Calculated properties

Within r²SCAN, the silver gallium tin selenide AgGaSnSe4 (No. 82) is found to have a magnetic moment per atom of 0.00 μB per atom.
intermetallic YMgCu10 (No. 160) was studied in r²SCAN, where its modulus of rigidity (G) equals 44 GPa and its Young's modulus of elasticity equals 119 GPa.
Within r²SCAN, InAlBiAs (I212121) is found to have a ρ of 5.89 g/cm³, a formation energy ΔEcp relative to the most competing phases of 135 meV per atom, a cohesive energy of the solid of 3.01 eV per atom and a density of states at the Fermi level of 0.00 per eV per atom.
Within GGA-PBEsol, the lanthanum rhenium oxide La2ReO5 (No. 87) is found to have a calculated smallest direct band-gap energy Eg,dir of 1.01 eV.
The (110) surface of Al2GeS (I-42d) was studied in the study of adsorption in HSE06 (starting from r2SCAN's structures), where its HSE06 ΔE_ads(H) equals -0.08 eV.
A (01-13) slab of scandium titanium nitride ScTi2N2 (No. 164) was studied in r2SCAN+rVV10, where its surface energy γ equals 2.00 J m-2.
the potassium iridium sulfide KIrS2 (No. 166) was studied in r2SCANh, where its ΔEf equals -0.93 eV per atom.
the indium aluminum nitride In2AlN3 (No. 119) was studied in r2SCAN+rVV10, where its magnetic moment per atom equals 0.00 μB per atom.
The (211) surface of K2BeSnTe4 (I-42m) was studied in r2SCAN+rVV10, where its surface energy γ equals 0.39 J m-2.
the terbium copper antimonide TbCuSb2 (No. 129) was studied in r²SCAN, where its ΔEf equals -0.72 eV per atom.
the magnesium zinc oxide MgZn2O3 (No. 36) was studied in HSEsol, where its ΔEf equals -1.99 eV per atom.
intermetallic Ti3Sn (No. 63) was studied in r²SCAN, where its volume per atom equals 18.1 A^3/atom.
Within r²SCAN, YNiIn2 (Cmcm) is found to have a ρ of 7.61 g/cm³, a formation energy ΔEcp relative to the most competing phases of -23 meV per atom, a cohesive energy of the solid of 3.93 eV per atom and a density of states at the Fermi level of 0.41 per eV per atom.
the (100) intermetallic Cu3Sn4 surface (No. 12) was studied in r²SCAN, where its vacuum work function equals 4.40 eV.
Within r²SCAN, Tm3HfN4 (Cmmm) is found to have a modulus of rigidity (G) of 165 GPa and a Young's modulus of elasticity of 393 GPa.
double perovskite Ca2MnWO6 was studied in r2SCAN+U, where its volume per atom equals 12.0 A^3/atom.
intermetallic ThFe3Al2 (No. 65) was studied in r²SCAN, where its ΔEf equals -0.23 eV per atom.
the bismuth telluride Bi3Te4 (No. 166) was studied in r2SCAN+D4, where its ΔEf equals -0.19 eV per atom.
Within r²SCAN, CaLaZnNbO6 (No. 7) (nonmagnetic calculation) is found to have a modulus of rigidity (G) of 63.3 GPa and a Young's modulus of elasticity of 168 GPa.
CaB2C6 (No. 38) was studied in r²SCAN, where its ΔEf equals -0.20 eV per atom.
The (210) surface of Pd2Tl (Pnma) was studied in r²SCAN (remark: on (210), O next to Pd and Tl, H to Pd), where its r2SCAN dissociative adsorption energy of H2O (adjacent fragments) equals 0.04 eV.
the (100) intermetallic ScW2 surface (No. 227) was studied in r²SCAN, where its vacuum work function equals 3.77 eV.
intermetallic Mo2Zn9Ga3 (No. 164) was studied in r2SCAN+rVV10, where its calculated bandgap equals 0.00 eV.
Within r2SCAN+rVV10, the scandium zirconium nitride Sc2ZrN2 (No. 71) is found to have a magnetic moment per atom of 0.00 μB per atom.
Within HSE06 with spin-orbit coupling where it matters, at 300 K, BaSn(AsO4)2 (No. 12) is found to have a conduction-band DOS effective mass from HSE06 of 0.47 m_0.
Within r2SCAN+U, the copper magnesium iron oxide Cu3MgFe2O8 (No. 166) is found to have a maximum local moment m_max of 3.71 μ_B, a magnetic polarization J of 0.41 T, a magnitude of the spin polarization at the Fermi level of 100 % and a ferromagnetic stabilization energy relative to the lowest competing magnetic order of -180 meV per magnetic atom.
Within r²SCAN, Na3WN3 (P21/c) (no spin) is found to have a ΔEf of -0.51 eV per atom. Experimentally, Na3WN3 (Cc) has a formation enthalpy of -358.7 kJ/mol (high-temperature calorimetry).
Within HSE06, sodium ditungstate (Na2W2O7) (No. 36) is found to have a calculated bandgap of 3.59 eV.
the dysprosium nickel germanide DyNiGe2 (No. 63) was studied in r²SCAN, where its ρ equals 8.72 g/cm³, its formation energy ΔEcp relative to the most competing phases equals -16 meV per atom and its density of states at the Fermi level equals 0.38 per eV per atom.
the silver manganese fluoride AgMnF6 (No. 2) was studied in r2SCAN+U, where its magnetic moment per atom equals 0.25 μB per atom.
Within r2SCAN+rVV10, alpha-aluminum fluoride is found to have a modulus of rigidity (G) of 73 GPa and a Young's modulus of elasticity of 149 GPa.
Within r²SCAN, Ga7MoSi8O28 (No. 1) is found to have a volume per atom of 11.0 A^3/atom.